Calculated properties

Calculations on a neutral arsenic vacancy (next to 4 Al) in monoclinic GaAl3As2P2 (Pm) (32-atom supercell) with PBEsol+D3(BJ) yield a net magnetic moment of the simulation cell (spin only) of 0.926 μB and a largest local spin magnetic moment μ_spin of 0.163 μB.
Calculations on a gallium-on-zinc substitution in tetragonal ZnAl2Se4 (P-42m) (substituted fraction x = 1/8) with r2SCAN+rVV10 yield a calculated widest DOS gap near the Fermi level EF of 1.972 eV and a calculated HOMO-LUMO gap of 0.109 eV. When ZnAl2Se4 (I-4) is measured, the band gap is 3.52 eV (at 13 K, by optical spectroscopy, on a single crystal).
Calculations on W substituting for Sc in ScNiZn4 (Pmma) (1 in 4) with OFR2 yield a N(E) within ~0.4 eV of EF of 0.436 states/eV per atom.
Calculations on Zr3FeAl3Si2 (P-62m) with r2SCAN meta-GGA yield a cell parameter a of 6.596 Å, a cell parameter along the c axis of 3.930 Å, a crystal density of 5.232 g cm⁻³, a nearest-neighbor distance averaged over all atoms of 2.562 Å and a shortest interatomic contact of 2.506 Å.